Computed values

With DFT-HSE06, we obtain for the neutral point defect Va_{Al} in rhombohedral Zr2V3Al intermetallic (No. 166) (24-atom supercell) a DOS within ~0.4 eV of E_F of 1.170 states/eV per atom.
Calculations on InSn (P-6m2) with DFT-r2SCAN yield an enthalpy of formation of 0.13 eV per atom.
Calculations on orthorhombic Y2GeAs (No. 63) with PET-OMAD-S (machine-learned potential) yield a lowest zone-center optical phonon frequency (negative if imaginary) of 55.77 cm-1.
Calculations on the (110) surface of MnCoCdSi (P4mm) (7.8 Å film) with r²SCAN+rVV10 (remark: doubtful: it includes the strain energy of another functional's geometry) yield a surface energy γ of 1.61 J/m^2.
Calculations on the (110) cubic lead sulfide PbS2 surface (No. 205) (film thickness 9.7 Å) with DFT-HSE06 yield a surface energy γ of 0.24 J/m^2.
Calculations on the neutral point defect Cu_{In} (4-fold site) in cubic Cu3In7 intermetallic (No. 229) (40-atom supercell) with SOGGA yield a DOS within ~0.4 eV of E_F of 0.385 states/eV per atom.
Calculations on the point defect Br_{Se} (site 5 of 5) in monoclinic Hf4S2Se5Te (No. 6) (1 out of 10) with HSE06+D3(BJ) (remark: doubtful) yield a total magnetization of the cell of 0.000 μB and a maximum local spin moment of 0.000 μB.
With DFT-PBEsol, we obtain for a (001) slab of orthorhombic TaNb5Mo6 intermetallic (No. 71) (film thickness 20.3 Å) a surface energy γ of 2.85 J/m^2.
Calculations on monoclinic scandium cobalt titanium silicide ScCoTiSi2 (No. 12) with HSE03 yield a DOS within ~0.2 eV of E_F of 0.347 states/eV per atom.
Calculations on the (100) surface of Rb2PdN2O4Cl2 (Cmce) (7.6 Å film) with HISS yield a computed direct gap E_g,dir of 4.391 eV.
With r²SCAN+D3(BJ), we obtain for monoclinic VMo2S3Se3 (No. 8) an average spacing between adjacent layers of 6.208 Å.
With DFT-PBEsol, we obtain for the neutral point defect v_{Se} (site 1 of 3) in rhombohedral ZnCd5S3Se3 (No. 146) (vs. pure elements, 24 atoms/cell) a formation energy of 2.54 eV.
Measurements on TaSe2 (P63/mmc) find a work function of 5.5 eV (film, 4 layers, in-situ ultraviolet photoemission). Calculations on a two-dimensional (2D) nanosheet of 4Ha-TaSe2 (number of layers: 4) with r²SCAN+rVV10 (remark: doubtful: the cells may differ in a second way, such as a distortion that only some of them made, so their differences needn't come from the stated change) yield a vacuum work function of 5.61 eV.
Calculations on the point defect Ga_{Cd} in tetragonal CdCuAgGeSe4 (No. 82) (1 out of 4) with r²SCAN+rVV10+SOC (remark: doubtful: it includes the strain energy of another functional's geometry) yield a substitution energy of 0.67 eV.
With DFT-r2SCAN, we obtain for the neutral point defect Co_{Nb} (next to 3 Co, 9 Cu, 1 Nb and 3 Ta) in monoclinic TaNbCo2Cu2 intermetallic (No. 8) (vs. pure elements, 36 atoms/cell) a formation energy of 0.13 eV.
With DFT-HSE06, we obtain for monoclinic iridium copper oxide IrCuO3 (No. 12) a computed bandgap energy of 0.00 eV.
Calculations on UFeAs2 (P4/nmm) with DFT-PBEsol yield an a of 3.932 Å and a unit-cell parameter c of 8.569 Å.
With DFT-r2SCAN, we obtain for the (001) monoclinic NaAsS2 surface (No. 15) (film thickness 11.0 Å) a surface energy γ of 0.15 J/m^2.
Calculations on the neutral point defect Zn_{i} in trigonal cadmium zinc telluride CdZn5Te6 (No. 156) (vs. pure elements, 36 atoms/cell) with DFT-PBEsol yield a formation energy of 1.71 eV.
Calculations on tetragonal strontium silver germanide SrAgGe3 (No. 107) with revTPSS yield a DOS within ~0.4 eV of E_F of 0.302 states/eV per atom.
Calculations on the (11-20) surface of Ga2Al2N3P (R3m) (6.5 Å film) with HISS yield an ionization energy of 5.60 eV.
Calculations on the (010) surface of Sc7Rh2Se2 (Imm2) (7.0 Å film) with DFT-PBEsol yield a vacuum work function of 3.96 eV.
Calculations on Bi substituting for P in CuPN2 (I-42d) (1 in 8) with MACE-MPA-0 (machine-learned potential) yield a substitution energy of 3.95 eV.
Calculations on Ni5O8 (C2/m) with PBE0 (remark: not the ground state) yield a computed widest gap in the density of states around E_F of 2.372 eV, a computed occupied-unoccupied gap of 2.372 eV and a maximum local spin moment of 1.681 μB.